[SevenNet-l3i5 (machine-learned potential)] tetragonal PdBaGeSi2 (space group I4mm): elastic stiffness constant C44 = 23.77 GPa, VRH Poisson's ratio = 0.354, speed of sound (longitudinal, polycrystalline) = 4.132 km/s, S-wave velocity of the polycrystalline material = 1.966 km/s, ΘD (elastic) = 238.1 K
[Stillinger-Weber (force field)] Zn2Cd3SSe4 (space group Imm2): atomic volume = 25.1 Å³ per atom
[MS-PBEl] L10 PdMn: atomic volume = 14.7 Å³ per atom; vs measured: volume 14.84 Å³/atom (diffraction)
[DFT (r2SCAN)] monoclinic Hg4Se3Te (space group Cm), constrained to the Cd4Se3Te lattice (remark: without LO-TO splitting): highest phonon wavenumber at q = 0 (without LO–TO splitting) = 174 cm⁻¹
[DFT (r2SCAN)] tetragonal LiCsCl2 (space group P4/nmm): heat of formation = -2.17 eV per atom
[HSE06+D3(BJ)] orthorhombic BiZnBr (space group Cmcm): calculated minimum vertical band gap = 0.483 eV, orientationally averaged effective hole mass (harmonic average) = 0.135 m_0, arithmetic mean of the Voigt and Reuss shear moduli = 12.48 GPa, VRH-averaged elastic modulus E = 32.18 GPa, VRH Poisson's ratio = 0.289
[DFT (LDA)] monoclinic CdMg2Se3 (space group Cc): heat of formation = -1.00 eV per atom
[PET-OMAD-S (machine-learned potential)] orthorhombic MgSe2 (space group Pnnm): lowest zone-centre optic mode frequency (negative when imaginary) = 33.59 cm⁻¹